{"formula": "hexagonal ordered KCd₀.₅Zn₀.₅Bi", "sg": "P6̄m2, hexagonal", "xc": "PET-MAD-S 1.6 (machine-learned potential)", "V/N [Å^3/atom]": 35}
{"formula": "trigonal Si₃As₄", "sg": "P31c, trigonal", "xc": "DFT-PBEsol", "V/N [Å^3/atom]": 23}
{"formula": "orthorhombic GeTiO₄", "sg": "Cmmm, orthorhombic", "xc": "DFT-PBE", "remark": "doubtful", "εs": 149}
{"formula": "rock-salt TiC", "sg": "Fm-3m", "measured": "volume = 10.13 Å³/atom (diffraction)", "xc": "DFT-r2SCAN", "V/N [Å^3/atom]": 10}
{"formula": "hexagonal PbHgSeTe", "sg": "P6₃mc, hexagonal", "case": "(0001) plane strained biaxially by +1.6%", "xc": "PBE+D3(BJ)", "remark": "without LO-TO splitting", "ω_max(Γ) [1/cm]": 154}
{"formula": "CdSnSTe", "sg": "R3m", "case": "on the lattice of PbSnSTe", "xc": "DFT-PBE", "mean nearest-neighbour distance [angstrom]": 2.841, "⟨dNN⟩ (Cd site, 6-fold coordination) [angstrom]": 3.111}
{"formula": "monoclinic ordered Ga₀.₃₇₅Al₀.₆₂₅N", "sg": "Cm, monoclinic", "case": "(001) plane strained biaxially by -1.5%", "xc": "DFT-PBE", "me* [m₀]": 0.28}
{"formula": "rhombohedral MgGeO₃", "sg": "R32, rhombohedral", "measured": "MgGeO3 (C2/c): volume = 10.88 Å³/atom (293 K, diffraction)", "xc": "rigid-ion Morse (force field)", "V/N [Å^3/atom]": 10}
{"formula": "trigonal InGaAlP₃", "sg": "P3m1, trigonal", "case": "(0001) plane strained biaxially by +1%", "xc": "HSEsol", "calculated minimum direct band gap [eV]": 1.827}
{"formula": "monoclinic ordered In₀.₅Ga₀.₅Se₀.₅Te₀.₅", "sg": "Cm, monoclinic", "xc": "DFT-PBEsol", "D(E) averaged from about 0.4 eV below to about 0.4 eV above EF [states/eV per atom]": 0.407}
{"formula": "hexagonal RbC₈", "sg": "P6/mmm, hexagonal", "case": "(0001) plane strained biaxially by -1%", "xc": "DFT-PBEsol", "a-axis length [angstrom]": 4.909, "c lattice constant [angstrom]": 5.626, "mass per unit volume [g/cc]": 2.568, "mean nearest-neighbour distance [angstrom]": 1.609, "minimum first-shell distance around Rb [angstrom]": 3.150, "longest Rb bond length in the first coordination shell [angstrom]": 3.150}
{"formula": "TaWCo6", "sg": "P4/mmm", "case": "on the lattice of TaWRu6", "xc": "DFT-r2SCAN", "net magnetization [Bohr magnetons per atom]": 1.2}
{"formula": "NiO", "sg": "Fm-3m", "case": "+1.6% biaxial strain in the (110) plane, other dimensions held", "xc": "DFT-PBE", "remark": "not the ground state", "net magnetization [Bohr magnetons per atom]": 0.9}
{"formula": "ordered AlSe₀.₅S₀.₅", "case": "two-dimensional structure", "xc": "DFT-PBE", "me* [m₀]": 0.53}
{"formula": "TaGe", "sg": "P63/mmc", "case": "at 4 GPa, started as wurtzite", "xc": "vdW-DF-cx", "V/N [Å^3/atom]": 21}
{"formula": "rhombohedral ordered Sn₀.₂Si₀.₃Ge₀.₅", "sg": "R3m, rhombohedral", "xc": "rVV10", "calculated band-gap energy [eV]": 0.0}
{"formula": "Sb₂Te₃", "case": "two-dimensional structure", "xc": "DFT-PBEsol", "remark": "without LO-TO splitting", "ω_max(Γ) [1/cm]": 177}
{"formula": "BaCaSn2O6", "sg": "Pmm2", "xc": "rigid-ion Morse (force field)", "V/N [Å^3/atom]": 14}
{"formula": "B2 RuGa", "xc": "DFT (LDA)", "remark": "without LO-TO splitting", "ω_max(Γ) [1/cm]": 226}
{"formula": "Hf3ZrO8", "sg": "P-4m2", "xc": "AM05", "remark": "doubtful", "reciprocal of the direction-averaged inverse hole effective mass [m₀]": 1.186}
{"formula": "hexagonal WS₂", "sg": "P6₃/mmc, hexagonal", "case": "(0001) plane strained biaxially by +1.5%", "measured": "unstrained WS2 (P63/mmc): volume = 17.68 Å³/atom (diffraction)", "xc": "PBE+D3(BJ)", "V/N [Å^3/atom]": 18}
{"formula": "fluorite-type SiO2", "sg": "Fm-3m", "measured": "SiO2 (P42/mnm): optical gap = 8.75 eV (single crystal, 290 K, optical absorption threshold)", "xc": "HSE06@PBE", "calculated minimum direct band gap [eV]": 3.598}
{"formula": "B-Ta₂O₅", "measured": "Ta2O5 (phase not stated): band gap = 3.9 eV", "xc": "HSE06@PBE", "calculated band-gap energy [eV]": 5.0}
{"formula": "hexagonal SrHfCu₁₀", "sg": "P6/mmm, hexagonal", "case": "(101̄0) plane strained biaxially by -1.5%", "xc": "DFT-PBEsol", "E(ε) − E(0) [meV/atom]": 5.024}
{"formula": "Cu2In2S3Se", "sg": "C2", "measured": "CuInSe0.5S1.5 (alloy, I-42d): band gap = 1.33 eV (film, 295 K, optical transmission)", "xc": "DFT-HSE06", "calculated band-gap energy [eV]": 0.7}
{"formula": "orthorhombic CaV₂O₅", "sg": "Pmmn, orthorhombic", "xc": "DFT-r2SCAN", "largest atomic spin magnetic moment [μ_B]": 1.010}
{"formula": "InAl3P2As2", "sg": "R3m", "case": "at 2 GPa", "xc": "PBE+D3", "me* [m₀]": 0.34}
{"formula": "monoclinic ordered Pt₂Ge₀.₅Si₀.₅", "sg": "C2/m, monoclinic", "xc": "MACE-MPA-0 (machine-learned potential)", "remark": "doubtful; without LO-TO splitting", "ω_max(Γ) [1/cm]": 337}
{"formula": "hexagonal ZnSiN₂", "sg": "P6̄m2, hexagonal", "case": "at 3 GPa", "xc": "DFT (LDA)", "D(E) averaged from about 0.2 eV below to about 0.2 eV above EF [states/eV per atom]": 0.261, "average electron speed at the Fermi level [10⁵ m/s]": 5.536}
{"formula": "anti-Ruddlesden-Popper Ba4Sb2O", "sg": "I4/mmm", "xc": "DFT-PBEsol", "me* [m₀]": 0.16}
{"formula": "orthorhombic KLaZr₂O₆", "sg": "Pmm2, orthorhombic", "xc": "DFT (LDA)", "V/N [Å^3/atom]": 14}
{"formula": "antifluorite K₂Te", "case": "+2.25% shear, axes [001] and [110]", "xc": "PET-MAD-S 1.6+D3(BJ) (machine-learned potential)", "E(ε) − E(0) [meV/atom]": 0.399, "shear stress σs [GPa]": 0.140}